First-principles data

Compound  Symmetry  System  Theory  Result  experimental value
cesium bismuth fluoride CsBiF4  P-3m1, #164  -  r2SCAN+rVV10  formation energy per atom -2.77 eV atom⁻¹  -
cesium gadolinium sulfide Cs5GdS4  P42/nmc, #137  -  GGA-PBE  theoretical density 2.91 g cm⁻³; E_compound − E_competing phases 85 meV atom⁻¹; E_coh 3.22 eV atom⁻¹  -
TlBiS2  R-3m  -  GGA-PBE  formation energy per atom -0.43 eV atom⁻¹  -
cesium ytterbium bromide CsYbBr3  Pm-3m, #221  -  HSE  computed minimum direct band gap 2.96 eV  -
cesium barium indium bromide CsBaInBr4  Imma, #74  -  r²SCAN  theoretical density 3.36 g cm⁻³; E_compound − E_competing phases 103 meV atom⁻¹; E_coh 3.30 eV atom⁻¹  -
Lu2Po3  R-3m  -  HSE06+D3  formation energy per atom -1.16 eV atom⁻¹  -
strontium titanium oxide Sr7Ti2O11  I4/mmm, #139  -  r²SCAN  formation energy per atom -3.22 eV atom⁻¹  -
Ca3LaN3  Pm-3m  -  r²SCAN  magnetic moment per atom 0.25 μB per atom  -
LiFeF4  Pnc2  -  r²SCAN  maximum local moment m_max 3.95 Bohr magnetons; μ_0M_s 0.00 T; energy gain of the FM state over the most stable alternative spin configuration -76 meV per magnetic atom  -
lithium cobalt sulfide Li2CoS2  P42/nmc, #137  -  r2SCAN+rVV10  theoretical density 2.79 g cm⁻³; E_compound − E_competing phases 119 meV atom⁻¹; E_coh 3.86 eV atom⁻¹  -
sodium lead oxide Na2Pb2O3  I213, #199  -  HSE  computed minimum direct band gap 1.99 eV; theoretical density 6.83 g cm⁻³; E_compound − E_competing phases 32 meV atom⁻¹  -
SrCN2  I4/mcm, #140  -  r²SCAN  modulus of elasticity in shear 42 GPa; tensile modulus 105 GPa  -
MnPt6Zn  Fm-3m  -  r²SCAN  maximum local moment m_max 4.07 Bohr magnetons; μ_0M_s 0.00 T; abs((N_↑ − N_↓)/(N_↑ + N_↓)) at EF 0.0 %; energy gain of the FM state over the most stable alternative spin configuration -40.9 meV per magnetic atom  -
LaPdBi intermetallic  P63mc, #186  -  r²SCAN  Fermi-level density of states normalized to its average on the emptier side 0.13; average electronic DOS on the emptier side of EF 0.56 per eV per atom  -
MoPt2Zn  P4/mmm  -  r²SCAN  formation energy per atom -0.47 eV atom⁻¹  -
Rh4Ge3Sb6Te3  R3, #146  -  r²SCAN  formation energy per atom -0.38 eV atom⁻¹  -
rubidium beryllium phosphide RbBeP  Pnma, #62  -  r2SCAN+rVV10  bulk modulus 31 GPa  -
CoB2O4  C2/c, #15  -  r2SCAN+U  theoretical density 4.35 g cm⁻³; E_compound − E_competing phases 42 meV atom⁻¹  -
β-HfNBr  R-3m  -  r2SCAN+rVV10  V/N 18.3 Å3/atom  HfNBr (Pmmn): volume 21.12 Å³/atom (diffraction)
sodium zinc phosphide NaZnP  P63/mmc, #194  -  HSE  computed minimum direct band gap 1.93 eV  -
LuPO4  Cmcm, #63  -  GGA-PBE  computed VBM–CBM gap 4.76 eV  LuPO4 (I41/amd): band gap 8.27 eV (approximate)
scandium platinum aluminum silicide Sc3Pt3AlSi2  P-62m, #189  compare: mixture  RPBE against the same mixture  RPBE energy relative to the mixture of competing phases 19 meV atom⁻¹  -
barium yttrium silver sulfide Ba2YAg5S6  C2/m, #12  -  HSE  formation energy per atom -1.20 eV atom⁻¹  -
Bi3O4Cl  P4/mmm, #123  -  r²SCAN  V/N 17.5 Å3/atom  Bi3O4Cl (C2/c): volume 18.66 Å³/atom (293 K, diffraction)
Bi8B27O36F9  P1, #1  -  r2SCAN+rVV10  formation energy per atom -2.34 eV atom⁻¹  -
silver chloride AgCl  R3m, #160  -  r²SCAN  theoretical density 4.87 g cm⁻³; E_compound − E_competing phases 43 meV atom⁻¹; E_coh 2.68 eV atom⁻¹  AgCl (Fm-3m): cohesive energy 533.3 kJ/mol (enthalpy of atomisation at 298 K); AgCl (cerargyrite, Fm-3m): density 5.6 g/cm³
As2Te  P-3m1  -  r2SCAN+rVV10  theoretical density 6.16 g cm⁻³; E_compound − E_competing phases 51 meV atom⁻¹; E_coh 2.83 eV atom⁻¹; electronic density of states at the Fermi level N(EF) 0.05 per eV per atom  -
VMnCo2 intermetallic  Fm-3m, #225  -  r²SCAN  theoretical density 7.82 g cm⁻³; E_compound − E_competing phases -34 meV atom⁻¹; E_coh 4.55 eV atom⁻¹; electronic density of states at the Fermi level N(EF) 0.66 per eV per atom  -
NiPt5Cu4  P42  -  GGA-PBE  V/N 13.9 Å3/atom  -
rubidium palladium arsenide Rb2PdAs2  Cmcm, #63  -  an optimally tuned hybrid (PBE-based)  tuned short-range exact-exchange admixture 19.4 %; quadratic spread of the Wannier function used to tune the functional 3.74 Å²  -
W6Co6Be  R-3m  -  r²SCAN  formation energy per atom 0.04 eV atom⁻¹  -
Mn5NiGa3 intermetallic  C2/m, #12  -  r²SCAN  theoretical density 7.22 g cm⁻³; E_compound − E_competing phases 35 meV atom⁻¹; E_coh 3.47 eV atom⁻¹; electronic density of states at the Fermi level N(EF) 0.53 per eV per atom  -